First-principles data

LiAlGe [F-43m] by SevenNet-0 (machine-learned potential) => volume per atom 18.2 Å³ per atom; vs experiment: volume 17.81 Å³/atom (293 K, diffraction)
TlCoCl3 [P63/mmc], -1.6% (10-10) biaxial strain by LDA+U => net magnetization 0.60 μB per atom